We ran DFT (r2SCAN) on W4MnSi2 [C2/c] and found that its largest atom-resolved magnetic moment is 2.77 μ_B, its magnetization is 0.03 T, its magnitude of the spin polarization at the Fermi level is 2 % and its energy advantage of parallel spin alignment over the best alternative arrangement is -32 meV per magnetic atom. When BaMnSc2S5 [Pnnm] is calculated with DFT (r2SCAN), the largest atom-resolved magnetic moment is 4.17 μ_B, the magnetization is 0.00 T and the energy advantage of parallel spin alignment over the best alternative arrangement is -49 meV per magnetic atom. We ran DFT (r2SCAN) on EuTa2S6 [P-1] (remark: the magnetic order is undecided) and found that its largest atom-resolved magnetic moment is 6.70 μ_B, its magnetization is 0.00 T and its energy advantage of parallel spin alignment over the best alternative arrangement is -2 meV per magnetic atom. When BiPaNpO6 [P3m1] is calculated with hybrid DFT (HSE06) (remark: the magnetic order is undecided), the largest atom-resolved magnetic moment is 2.64 μ_B, the magnetization is 0.29 T and the energy advantage of parallel spin alignment over the best alternative arrangement is 0.0 meV per magnetic atom. When Re4MnAlB2 [P-6m2] is calculated with DFT (r2SCAN), the largest atom-resolved magnetic moment is 3.18 μ_B, the magnetization is 0.00 T, the magnitude of the spin polarization at the Fermi level is 0.00 % and the energy advantage of parallel spin alignment over the best alternative arrangement is -30 meV per magnetic atom. We ran DFT (r2SCAN) on Y2Cr3Sn5 [Pmmn] and found that its largest atom-resolved magnetic moment is 3.22 μ_B, its magnetization is 0.18 T and its magnitude of the spin polarization at the Fermi level is 12 %. We ran DFT (r2SCAN) on K2CrMnH7 [Pca2_1] and found that its largest atom-resolved magnetic moment is 3.32 μ_B, its magnetization is 0.00 T and its energy advantage of parallel spin alignment over the best alternative arrangement is -105 meV per magnetic atom. We ran r²SCAN+U on Fe11O16 [Cmc21] and found that its largest atom-resolved magnetic moment is 3.91 μ_B, its magnetization is 0.56 T and its energy advantage of parallel spin alignment over the best alternative arrangement is -218 meV per magnetic atom. When CuFeO2 [I-42d] is calculated with r²SCAN+U, the largest atom-resolved magnetic moment is 3.65 μ_B, the magnetization is 0.00 T and the energy advantage of parallel spin alignment over the best alternative arrangement is -175 meV per magnetic atom. Experimentally, CuFeO2 (delafosite, R-3m) has an ordered moment of 4.4 μB (for Fe). Experimentally, CuFeO2 (delafossite, rhombohedral, R-3m) has a saturation moment per atom of 1.25 μB (powder, in a saturating field, 8 K, pulsed-field magnetization). We ran DFT (r2SCAN) on Ta3Fe2Si [C2/m] (remark: the magnetic order is undecided) and found that its largest atom-resolved magnetic moment is 2.44 μ_B, its magnetization is 0.00 T, its magnitude of the spin polarization at the Fermi level is 0.00 % and its energy advantage of parallel spin alignment over the best alternative arrangement is -1 meV per magnetic atom. We ran r²SCAN+D4 on LaIBr [R3m] (remark: the magnetic order is undecided) and found that its largest atom-resolved magnetic moment is 0.34 μ_B, its magnetization is 0.10 T and its energy advantage of parallel spin alignment over the best alternative arrangement is 0.0 meV per magnetic atom. We ran r²SCAN+U+rVV10 on FeReF7 [C2221] and found that its largest atom-resolved magnetic moment is 3.76 μ_B, its magnetization is 0.00 T, its magnitude of the spin polarization at the Fermi level is 0.00 % and its energy advantage of parallel spin alignment over the best alternative arrangement is -78 meV per magnetic atom. We ran r²SCAN+rVV10 on MnTa9Nb2S6 [Pma2] and found that its largest atom-resolved magnetic moment is 3.40 μ_B, its magnetization is 0.13 T, its magnitude of the spin polarization at the Fermi level is 30 % and its energy advantage of parallel spin alignment over the best alternative arrangement is 12 meV per magnetic atom. When Y2FeNi2 [Cmce] is calculated with DFT (r2SCAN), the largest atom-resolved magnetic moment is 2.77 μ_B, the magnetization is 0.00 T, the magnitude of the spin polarization at the Fermi level is 0.00 % and the energy advantage of parallel spin alignment over the best alternative arrangement is -107 meV per magnetic atom. When Mn2AlC [P6_3/mmc] is calculated with DFT (PBEsol), the largest atom-resolved magnetic moment is 1.44 μ_B, the magnetization is 0.84 T, the magnitude of the spin polarization at the Fermi level is 31 % and the energy advantage of parallel spin alignment over the best alternative arrangement is 20 meV per magnetic atom. We ran r²SCAN+U on CaMn2F6 [P-3m1] and found that its largest atom-resolved magnetic moment is 4.36 μ_B, its magnetization is 0.00 T and its energy advantage of parallel spin alignment over the best alternative arrangement is -4.8 meV per magnetic atom. When NiFe3O5F [P21] is calculated with r²SCAN+U, the largest atom-resolved magnetic moment is 3.88 μ_B, the magnetization is 0.00 T and the energy advantage of parallel spin alignment over the best alternative arrangement is -195 meV per magnetic atom. When LiFe2Ni3Sb3 [Imm2] is calculated with DFT (r2SCAN), the largest atom-resolved magnetic moment is 3.28 μ_B, the magnetization is 0.63 T, the magnitude of the spin polarization at the Fermi level is 94 % and the energy advantage of parallel spin alignment over the best alternative arrangement is 31 meV per magnetic atom. We ran DFT (r2SCAN) on Co2VO6 [P-31m] and found that its largest atom-resolved magnetic moment is 0.32 μ_B, its magnetization is 0.15 T and its magnitude of the spin polarization at the Fermi level is 100 %. When Tb3Fe2Si3 [Cmcm] is calculated with DFT (r2SCAN) (remark: 4f moments left out), the largest atom-resolved magnetic moment is 2.46 μ_B, the magnetization is 0.00 T, the magnitude of the spin polarization at the Fermi level is 0.00 % and the energy advantage of parallel spin alignment over the best alternative arrangement is -52 meV per magnetic atom. When Sc5C2 [C2/m] is calculated with DFT (r2SCAN) (remark: the magnetic order is undecided), the largest atom-resolved magnetic moment is 0.14 μ_B, the magnetization is 0.01 T, the magnitude of the spin polarization at the Fermi level is 7 % and the energy advantage of parallel spin alignment over the best alternative arrangement is 2 meV per magnetic atom. When MoFe3Al6Si2 [C222] is calculated with DFT (r2SCAN), the largest atom-resolved magnetic moment is 1.65 μ_B and the magnetization is 0.00 T. When V3SnSb2 [P2_1/m] is calculated with DFT (r2SCAN), the largest atom-resolved magnetic moment is 2.19 μ_B, the magnetization is 0.00 T, the magnitude of the spin polarization at the Fermi level is 0.00 % and the energy advantage of parallel spin alignment over the best alternative arrangement is -130 meV per magnetic atom. When MnFe3B2 [Fdd2] is calculated with DFT (r2SCAN), the largest atom-resolved magnetic moment is 2.63 μ_B, the magnetization is 2.02 T, the magnitude of the spin polarization at the Fermi level is 16 % and the energy advantage of parallel spin alignment over the best alternative arrangement is 144 meV per magnetic atom. When Ta3C2O2 [P-3m1] is calculated with r²SCAN+rVV10 (remark: the magnetic order is undecided), the largest atom-resolved magnetic moment is 0.08 μ_B, the magnetization is 0.07 T, the magnitude of the spin polarization at the Fermi level is 48 % and the energy advantage of parallel spin alignment over the best alternative arrangement is 1.6 meV per magnetic atom. When CuCoIn2Se5 [Pm] is calculated with r²SCAN+rVV10, the largest atom-resolved magnetic moment is 2.28 μ_B, the magnetization is 0.00 T, the magnitude of the spin polarization at the Fermi level is 9 % and the energy advantage of parallel spin alignment over the best alternative arrangement is -90 meV per magnetic atom. We ran DFT (r2SCAN) on LaCr3 [C2/m] and found that its largest atom-resolved magnetic moment is 3.66 μ_B, its magnetization is 0.00 T, its magnitude of the spin polarization at the Fermi level is 0.00 % and its energy advantage of parallel spin alignment over the best alternative arrangement is -588 meV per magnetic atom. When Ta6Co6Al [R-3m] is calculated with DFT (r2SCAN) (remark: the magnetic order is undecided), the largest atom-resolved magnetic moment is 0.77 μ_B, the magnetization is 0.00 T, the magnitude of the spin polarization at the Fermi level is 0.00 % and the energy advantage of parallel spin alignment over the best alternative arrangement is -2 meV per magnetic atom. We ran DFT (r2SCAN) on CaCoCrVSe6 [P1] (remark: the magnetic order is undecided) and found that its largest atom-resolved magnetic moment is 2.88 μ_B, its magnetization is 0.22 T, its magnitude of the spin polarization at the Fermi level is 59 % and its energy advantage of parallel spin alignment over the best alternative arrangement is 0.0 meV per magnetic atom. When Ni2Ge3O8 [R-3m] is calculated with r²SCAN+U, the largest atom-resolved magnetic moment is 1.69 μ_B, the magnetization is 0.00 T and the energy advantage of parallel spin alignment over the best alternative arrangement is -85.3 meV per magnetic atom. When TiTa2AgZnSn2Ge [Pmm2] is calculated with DFT (r2SCAN), the largest atom-resolved magnetic moment is 0.67 μ_B, the magnetization is 0.00 T, the magnitude of the spin polarization at the Fermi level is 0.00 % and the energy advantage of parallel spin alignment over the best alternative arrangement is -20 meV per magnetic atom. We ran DFT (r2SCAN) on Co2BeSi [Fm-3m] and found that its largest atom-resolved magnetic moment is 0.39 μ_B, its magnetization is 0.00 T, its magnitude of the spin polarization at the Fermi level is 0.00 % and its energy advantage of parallel spin alignment over the best alternative arrangement is -10 meV per magnetic atom.